Pb2Ag2SeTeF2 (space group P4mm) | DFT-LDA | harmonic average of the effective mass of holes over crystal directions: 0.325 m_e
TaWNb2C4 (space group Pmm2) | DFT (PBEsol) | cell volume per atom: 11.0 Å³ per atom
CaCu2As2 (space group P-3m1) | hybrid DFT (HSE06) | calculated electronic band gap: 0.00 eV
LaScAsTe (space group R3m) | PET-OMat-S (machine-learned potential) (remark: without LO-TO splitting) | maximum zone-center phonon frequency (no LO-TO splitting): 225 cm-1
HfZrB4 (space group P6/mmm) | hybrid DFT (HSE06) | frequency of the lowest Γ-point optical mode (negative values denote imaginary frequencies): 188.7 cm-1
PtGeS2Se (space group C2/m) | DFT (r2SCAN) | calculated electronic band gap: 1.16 eV
InS (space group R-3m) | vdW-DF3-opt2 | calculated direct band gap: 0.537 eV; vs experiment: InS (β, orthorhombic): smallest direct gap = 2.58 eV
MgSiF6 (magnesium silicofluoride) (space group Fm-3m) | DFT-LDA | ΔH_f: -3.55 eV per atom
TiWP2 (space group P-3m1) | DFT (r2SCAN) | a: 3.236 Å | length of lattice vector c: 6.497 Å | D_calc: 8.278 g/cm^3 | avg. NN distance r_NN: 2.473 Å
Sr2Fe2OSe2F2 (space group I4/mmm), at p = 12 GPa | PBEsol+SOC | average DOS within approximately ±0.2 eV of the Fermi level: 0.611 states/eV per atom | maximum site-projected spin moment: 2.943 Bohr magnetons | largest absolute orbital contribution to an atom's magnetic moment: 0.029 Bohr magnetons
Mg2STe (space group R3m), +4.5% [1-100]/[0001] shear strain | DFT (PBEsol) | frequency of the lowest Γ-point optical mode (negative values denote imaginary frequencies): 24.05 cm-1 | mean electronic dielectric constant ε_∞: 5.086 | orientationally averaged refractive index in the long-wavelength limit: 2.255
MoNi2 (space group Cmcm) | optB88-vdW | average DOS within approximately ±0.2 eV of the Fermi level: 0.592 states/eV per atom
Ga3AlPAs3 (space group Amm2) | PET-OMat-S (machine-learned potential) | cell volume per atom: 23.0 Å³ per atom
MnCu4In (space group F-43m), uniaxially strained by +3% along [110] | DFT (r2SCAN) | average DOS within approximately ±0.2 eV of the Fermi level: 0.322 states/eV per atom | DOS spin polarization near E_F: 22.13 % | maximum site-projected spin moment: 4.302 Bohr magnetons | ΔE vs. the undeformed cell: 4.957 meV/atom | uniaxial normal stress (compression negative): 3.960 GPa; vs experiment: unstrained MnCu4In (P63mc): ordered moment = 4.5 μB (for Mn, at 22 K, by neutron diffraction)
TlVBr6 (space group C2/m) | hybrid DFT (HSE06) (remark: doubtful: it relaxed to a cell whose proportions differ from the given one's by over 8%) | cell volume per atom: 39.0 Å³ per atom
CaRh3InGe (space group P-6m2) | DFT-LDA | average DOS within approximately ±0.2 eV of the Fermi level: 0.579 states/eV per atom
Ba2SrS3 (space group P-3m1) | rev-vdW-DF2 | electron band mass: 0.43 m_e
HfRuI6 (space group P-31m), +1.5% (0001) biaxial strain | HSE06+D3 | out-of-plane strain normal to (0001): -0.209 %
Y3Ru2In (space group P4/mmm), -2% (110) biaxial strain | DFT (r2SCAN) | frequency of the lowest Γ-point optical mode (negative values denote imaginary frequencies): 62.68 cm-1
Sc3Ru2Ni (space group P4/mmm) | DFT (r2SCAN) | calculated electronic band gap: 0.00 eV
SnGe8Pb3 (space group Pmm2), at 1 GPa | DFT (PBEsol) | maximum first-shell bond length around germanium: 2.691 Å | relative change in volume ΔV/V_0: -1.917 %
wurtzite magnesium telluride, uniaxially strained by -3% along [11-20], zero transverse strain | DFT (PBEsol) (remark: without LO-TO splitting) | maximum zone-center phonon frequency (no LO-TO splitting): 273 cm-1
BaSrAg2P2 (space group P-3m1), -1.2% (0001) biaxial strain | PET-MAD-S 1.6 (machine-learned potential) | cell volume per atom: 24.3 Å³ per atom
BaPbW2O8 (space group I-4m2) | DFT (r2SCAN) | calculated direct band gap: 5.011 eV